Calculated properties

GGA-PBEsol gives c-boron nitride (under 5 GPa) a calculated band gap Eg of 4.30 eV. Measurements on BN (zincblende, F-43m) at ambient pressure find a band gap of 6.4 eV (300 K).
DFT-LDA gives ordered CsI0.75Cl0.25 (space group Im-3m) (remark: doubtful: the cell and its end members may not have kept one structure) a mixing enthalpy with respect to Pm-3m CsCl and Pm-3m CsI of 35.30 meV atom⁻¹.
rev-vdW-DF2 predicts that hexagonal niobium diboride has an atomic volume of 9.3 Å³/atom.
GGA-PBEsol predicts that CuAl (space group P3m1) has a ρab (phonon-limited, 300 K) of 7.913 micro-ohm cm, a 300 K lattice-scattering resistivity along c of 8.181 micro-ohm cm, a total EPC strength λ of 0.380 and an electron mean free path at 300 K of 14.70 nm. As measured, CuAl (C2/m) has a resistivity of 8.7 μΩ cm (295 K). As measured, CuAl (body-centered orthorhombic) has a resistivity of 11.4 μΩ cm.
SCC-DFTB (tight binding) gives 4H-silver (space group P63/mmc) (initial structure: P63/mmc) a mean density of states in a window of roughly ±0.2 eV centred on EF of 0.339 states/eV per atom, a mean Fermi speed of 11.52 10⁵ m/s and a ΔE vs. FCC of 1.80 meV atom⁻¹.
r²SCAN predicts that ZrNi2Ga (space group Fm-3m) (on the lattice of TiNi2Ga) has a mean density of states in a window of roughly ±0.2 eV centred on EF of 0.712 states/eV per atom, a mean Fermi speed of 3.510 10⁵ m/s and a maximum spin magnetic moment on a single atom of 0.000 Bohr magnetons.
GGA-PBEsol predicts that cadmium telluride (CdTe) (-1% isotropic strain within the (110) plane) has a directionally averaged hole effective mass (harmonic mean) of 0.138 mₑ, a Voigt–Reuss–Hill shear modulus of 13.90 GPa, a Young's modulus E in the Hill approximation of 37.72 GPa, an E_strained − E_unstrained of 1.452 meV atom⁻¹ and an average in-plane normal stress (+ tensile, − compressive) of -0.656 GPa. Measurements on unstrained CdTe (F-43m) find a hole mass of 0.72 mₑ (of the heavy hole) and a shear modulus of 14.2 GPa. Measurements on unstrained CdTe (zincblende, F-43m) find a Young's modulus of 37 GPa.
GGA-PBEsol gives CuAgI2 (space group P-4m2) (remark: doubtful: the cell and its end members may not have kept one structure) a mixing enthalpy with respect to F-43m CuI and F-43m AgI of 8.936 meV atom⁻¹.